According to PBEsol, GaAl6P7 in Cm (-2% biaxial strain in the (010) plane) has an atomic volume of 20 A^3/atom.
According to PBEsol, CuSn₃ in C2/m, No. 12 has an atomic volume of 23 A^3/atom.
At the r2SCAN level, ZrTi4Nb3N8 in R3m shows an atomic volume of 10 A^3/atom.
According to PBE, EuPdPtAs2 in P4/nmm (-1.5% biaxial strain in the (001) plane) has an atomic volume of 20 A^3/atom.
Experimentally, Ca3GeO (Pm-3m) has a volume of 21.14 Å³/atom (diffraction). At the r2SCAN level, cubic inverse perovskite Ca₃GeO shows an atomic volume of 21 A^3/atom.
At the PBEsol level, As₃Ga₂In₃P₂ in R3m, No. 160 (+0.5% isotropic strain within the (0001) plane) shows an atomic volume of 25 A^3/atom.
According to PBE, HfO₄Ta in I4₁/a, No. 88 has an atomic volume of 11 A^3/atom.
When NiO (Fm-3m) is measured, the volume is 9.12 Å³/atom (diffraction). At the LDA level, NiO in P4/nmm shows an atomic volume of 9 A^3/atom.
Experimentally, OSn (P4/nmm) has a volume of 17.48 Å³/atom (diffraction). At the rVV10 level, α-OSn in P4/nmm, No. 129 shows an atomic volume of 19 A^3/atom.
At the PET-OMat-S (machine-learned potential) level, N₃Ta₂V in P-6, No. 174 shows an atomic volume of 11 A^3/atom.
At the LDA level, GaIn₃O₆ in R3, No. 146 shows an atomic volume of 12 A^3/atom.
As measured, unstrained CuF2 (P21/c) has a volume of 11.57 Å³/atom (diffraction). At the PBEsol level, CuF2 in P42/mnm (+1.2% biaxial strain in the (001) plane) shows an atomic volume of 11 A^3/atom.
According to PBE, F₆Rb₂Te in Fm-3m, No. 225 has an atomic volume of 22 A^3/atom.
According to PBEsol, ZrTi2N3 in Immm (+1% biaxial strain in the (001) plane) has an atomic volume of 10 A^3/atom.
At the PBEsol level, Al₄As₂PSb in Pm, No. 6 (-2.25% isotropic strain within the (010) plane) shows an atomic volume of 23 A^3/atom.
At the PET-MAD-S 1.6 (machine-learned potential) level, Hf₃O₈W in Cmmm, No. 65 (-0.5% isotropic strain within the (001) plane) shows an atomic volume of 12 A^3/atom.
At the PET-OMAD-S (machine-learned potential) level, Ga2ScB3P6 in P3m1 shows an atomic volume of 16 A^3/atom.
At the MACE-MPA-0 (machine-learned potential) level, HfO₄Si₄Zr₃ in I4mm, No. 107 shows an atomic volume of 13 A^3/atom.
According to PBEsol, ClKSe₃ in R3m, No. 160 has an atomic volume of 31 A^3/atom.
At the LDA level, PbSi4C7 in P-6 shows an atomic volume of 13 A^3/atom.
At the PET-OMAD-S (machine-learned potential) level, Hf5CN4 in R-3m shows an atomic volume of 12 A^3/atom.
At the optB88-vdW level, Cd₄SSe₂Te in Pmm2, No. 25 (ε_[010] = -1%, uniaxial) shows an atomic volume of 30 A^3/atom.
At the SevenNet-0 (machine-learned potential) level, K₂NbO₆V in P4/mmm, No. 123 shows an atomic volume of 12 A^3/atom.
At the r2SCAN level, BaGe₆Sr in Fm-3m, No. 225 shows an atomic volume of 23 A^3/atom.